Task: estimate the optB88-vdW result for AuPt<sub>2</sub> (110) in I4/mmm (5.9 Å film).
Answer: calculated electronic band gap 0.0 eV

Task: estimate the HSE06@PBE result for a 2D sheet of Ge<sub>2</sub>Sb<sub>2</sub>Se<sub>5</sub> in P-3m1 (1 layer).
Answer: calculated electronic band gap 0.9 eV

Q: What does PBEsol+DMFT give for the (010) surface of HfNiP in Pnma (7.3 Å film)?
A: The calculated electronic band gap is 0.0 eV.

Q: What does HISS give for BaGa<sub>2</sub>Pd<sub>2</sub>Y in P-3m1?
A: The calculated electronic band gap is 0.0 eV.

Q: What does PBEsol give for a (001) thin film of Ba<sub>2</sub>CuO<sub>8</sub>P<sub>2</sub> (about 13 Å thick) (remark: not the ground state)?
A: The calculated electronic band gap is 0.5 eV.

Q: What does HSE12s give for Ag<sub>6</sub>Ba<sub>2</sub>La (10-10) in P6/mmm (7.2 Å film)?
A: The calculated electronic band gap is 0.0 eV.

Task: estimate the HSE06 result for a (110) thin film of Cs<sub>2</sub>F<sub>6</sub>RbSc (about 13 Å thick (on the ordered crystal's own axes), with Cl for the outermost F).
Answer: calculated electronic band gap 4.6 eV

Q: What does PBEsol give for Mg<sub>2</sub>Ni<sub>3</sub>P in P6<sub>3</sub>/mmc?
A: The calculated electronic band gap is 0.0 eV.

Task: estimate the r2SCAN result for the (110) surface of Mn3Fe3Ni4 in P4/mmm (6.9 Å film).
Answer: calculated electronic band gap 0.0 eV

Q: What does HISS give for CoFe<sub>5</sub>Mn<sub>2</sub> (11-20) in P3m1 (4.9 Å film)?
A: The calculated electronic band gap is 0.0 eV.

Q: What does HSE06 give for a (001) film of FeCoNi (about 11 Å thick (on the ordered crystal's own axes), with Mn for the outermost Fe)?
A: The calculated electronic band gap is 0.0 eV.

Q: What does WC give for Al<sub>6</sub>FeGa<sub>2</sub> (10-10) in P-62m (18.2 Å film)?
A: The calculated electronic band gap is 0.0 eV.

Task: estimate the PBEsol result for Nb<sub>4</sub>Pt (100) in C2/m (13.2 Å film).
Answer: calculated electronic band gap 0.0 eV

Task: estimate the WC result for HoPdBi in F-43m.
Answer: calculated electronic band gap 0.0 eV

Q: What does HISS give for a 2D sheet of In<sub>8</sub>S<sub>2</sub>Se<sub>5</sub>Te in Pm (1 layer)?
A: The calculated electronic band gap is 2.6 eV.

Q: What does HISS give for In<sub>2</sub>Rh (111) in Fm-3m (10.9 Å film)?
A: The calculated electronic band gap is 0.0 eV.

Task: estimate the LDA result for a 2D sheet of orthorhombic PdS<sub>2</sub> (2 layers).
Answer: calculated electronic band gap 0.6 eV
As measured, bulk PdS2 (Pbca) has a band gap of 0.7 eV.

Q: What does PBEsol give for CrInO<sub>2</sub> (11-20) in R-3m (7.5 Å film)?
A: The calculated electronic band gap is 0.0 eV.

Q: What does HSE06 give for Ti3CrN4 in Cmmm (remark: doubtful)?
A: The calculated electronic band gap is 0.0 eV.

Task: estimate the rVV10 result for a 2D sheet of Br<sub>6</sub>MgSc<sub>2</sub> in C2/m (3 layers).
Answer: calculated electronic band gap 0.0 eV

Q: What does LDA give for HfSc<sub>3</sub> in Pmmn?
A: The calculated electronic band gap is 0.0 eV.

Q: What does r2SCAN give for the (100) surface of GaAlBAs3 in Imm2 (5.6 Å film)?
A: The calculated electronic band gap is 0.0 eV.

Task: estimate the WC result for HfPo in P6<sub>3</sub>/mmc.
Answer: calculated electronic band gap 0.0 eV

Q: What does GW (G0W0 from PBEsol) give for a 2D sheet of ordered GeSe<sub>0.75</sub>Te<sub>0.25</sub> in P2<sub>1</sub>/m (2 layers)?
A: The calculated electronic band gap is 1.6 eV.

Task: estimate the HSE06 result for ScZrTaO6 in P42nm.
Answer: calculated electronic band gap 5.0 eV

Q: What does HISS+SOC give for AsBiHg (11-20) in P3m1 (4.1 Å film)?
A: The calculated electronic band gap is 0.7 eV.

Task: estimate the HISS result for Pd<sub>5</sub>TiZr<sub>2</sub> in I4/mmm.
Answer: calculated electronic band gap 0.0 eV

Task: estimate the r2SCAN result for Cu<sub>2</sub>GaZr<sub>5</sub> in I4/mmm.
Answer: calculated electronic band gap 0.0 eV

Task: estimate the PBEsol result for In<sub>2</sub>Pt<sub>3</sub>Sb in Cmcm.
Answer: calculated electronic band gap 0.0 eV

Task: estimate the HSE06 result for a (001) thin film of AsCaLi (about 8 Å thick).
Answer: calculated electronic band gap 1.2 eV

Q: What does HISS+SOC give for Mg<sub>2</sub>O<sub>3</sub>Sr (100) in Immm (5.0 Å film)?
A: The calculated electronic band gap is 3.4 eV.

Task: estimate the HSE06 result for a (001) film of Ag8Zn2Ga (about 12 Å thick (on the ordered crystal's own axes), with Mg for the outermost Ag).
Answer: calculated electronic band gap 0.0 eV